Calculated properties

GGA-PBE run on La2ScGaO6 (P4/mmm) (remark: doubtful) finished: hole mass (harmonic mean over directions) = 1.057 m_e
r2SCAN+D3(BJ) run on AlAs3GaIn (No. 8) finished: mean electron effective mass = 0.06 m_e
GGA-PBE run on C2FV3 (No. 115), biaxial ε∥ = +1.2%, (001) plane finished: volume = 10.5 Å³/atom
LDA run on Ce2SnS5 (Pbam), -0.5% biaxial strain in the (100) plane finished: volume = 20.1 Å³/atom
GGA-PBE run on CdZn2SeTe2 (P3m1) finished: shear modulus (Hill average) = 18.09 GPa, Young's modulus (Hill average) = 47.50 GPa, elastic constant C11 = 67.57 GPa, elastic constant C12 = 29.02 GPa, elastic constant C13 = 26.76 GPa
r²SCAN run on BaSrZr2O6 (Fm-3m), on the lattice of BaSrTi2O6 finished: mean distance to the nearest neighbour = 2.143 Å, mean distance from the Zr site to its 6 nearest neighbours = 1.979 Å
r²SCAN run on AsGa2N (No. 160) finished: density = 5.650 g/cm³, mean distance to the nearest neighbour = 2.095 Å, lattice constant a = 3.595 Å, lattice constant c = 17.99 Å, shortest distance from Ga to another atom = 1.951 Å
SevenNet-l3i5 (machine-learned potential) run on ordered Ta0.5Nb0.5N (No. 150) (remark: without LO-TO splitting) finished: highest zone-center phonon frequency = 656 cm-1
optB88-vdW run on Hf2ZrSi3N8 (P1), -2% biaxial strain in the (010) plane finished: mean electron effective mass = 1.17 m_e
r²SCAN run on rutile HfO2, uniaxial [100] strain of +3.6%, laterally clamped finished: computed band gap = 4.48 eV; vs experiment: unstrained HfO2 (phase not stated): band gap 5.9 eV
GGA-PBEsol run on ordered Cs0.5Rb1.5Se3 (No. 8) finished: volume = 33.1 Å³/atom
LDA run on Mg2O3Zn (No. 164), biaxial ε∥ = +1.2%, (0001) plane finished: computed smallest direct gap = 2.862 eV
GGA-PBEsol run on pyrochlore Hg2Nb2O7, biaxial ε∥ = +1%, (001) plane finished: computed band gap = 0.50 eV; vs experiment: Hg2Nb2O7 (Fd-3m): band gap 1.8 eV (n-type electrode)
GGA-PBEsol run on Hg4S3Se (P3m1) (remark: doubtful) finished: elastic constant C44 = 12.96 GPa, Poisson's ratio (Hill average) = 0.382, longitudinal speed of sound in a polycrystal = 3.154 km/s, transverse speed of sound in a polycrystal = 1.378 km/s, elastic Debye temperature = 156.0 K
PET-MAD-S 1.6 (machine-learned potential) run on O6Si2Ti (No. 5), biaxial ε∥ = -1.5%, (001) plane (remark: without LO-TO splitting) finished: highest zone-center phonon frequency = 1057 cm-1
GGA-PBE run on ordered W0.5Mo0.5 (No. 65), biaxial ε∥ = -2%, (010) plane finished: longest distance from W to its first shell of neighbours = 2.764 Å, strain normal to the (010) plane = 1.797 %
LDA run on ordered Cd0.5Hg0.5Cl2 (No. 12) finished: mean electron effective mass = 0.32 m_e
HSE06@PBE run on tetragonal KNbO3, uniaxial [100] strain of +2%, laterally clamped finished: computed band gap = 3.42 eV
GGA-PBEsol run on ordered Ge0.25Si0.75O2 (No. 12), 2 GPa finished: computed smallest direct gap = 3.941 eV
MACE-MPA-0 (machine-learned potential) run on Ni2PtRuSi4 (No. 6) finished: shear modulus (Hill average) = 74.48 GPa, Young's modulus (Hill average) = 195.2 GPa
LAK run on Pt3In2 (P63/mmc), -1.5% uniaxial strain along [0001] (remark: doubtful) finished: density of states within about 0.4 eV of the Fermi level = 0.216 states/eV per atom
rVV10 run on zinc-blende CdSe (No. 216) finished: volume = 30.1 Å³/atom; vs experiment: CdSe (P63mc): volume 28.05 Å³/atom (diffraction)
WC run on ordered Ge0.5Si0.5O2 (No. 173), 9 GPa finished: volume = 14.4 Å³/atom
GGA-PBEsol run on Hf2S6Ti, ultrathin sheet finished: ionization energy = 6.10 eV